{"compound": "Na3BiO4", "space_group": "P2/c", "system": "(010) surface, 13.4 Å film", "experiment": "bulk Na3BiO4 (monoclinic, P2/c): band gap = 2.61 eV (powder)", "method": "HSE06@PBE", "calculated smallest direct gap [eV]": 2.548}
{"compound": "Li2PdI6", "space_group": "P-31m", "method": "DFT-LDA", "calculated smallest direct gap [eV]": 0.806}
{"compound": "K5H3F2", "space_group": "C2/m", "method": "HSE06 hybrid DFT", "calculated smallest direct gap [eV]": 5.192}
{"compound": "orthorhombic titanium dichloride", "space_group": "Fmm2", "system": "two-dimensional (2D) nanosheet, thickness of 4 layers", "method": "HSE06+D3", "calculated smallest direct gap [eV]": 1.629}
{"compound": "Ag2InGaTe4", "space_group": "I-42m", "system": "(100) surface, 6.3 Å film", "experiment": "AgGa0.5In0.5Te2 (alloy, I-42d): band gap = 1.16 eV (film, 295 K, optical absorption edge)", "method": "HSE06 hybrid DFT", "calculated smallest direct gap [eV]": 1.686}
{"compound": "MgTiN2", "space_group": "R-3m", "system": "(10-10) surface, 3.5 Å film", "method": "DFT-LDA", "calculated smallest direct gap [eV]": 0.856}
{"compound": "orthorhombic scandium(III) telluride", "space_group": "Fddd", "system": "(100)-oriented surface, film 6.1 angstroms in thickness", "method": "mBEEF", "calculated smallest direct gap [eV]": 0.554}
{"compound": "monoclinic S2SeTe2Zn5", "space_group": "Cm", "system": "(010)-oriented surface, film 8.1 angstroms in thickness", "method": "DFT-LDA", "calculated smallest direct gap [eV]": 2.158}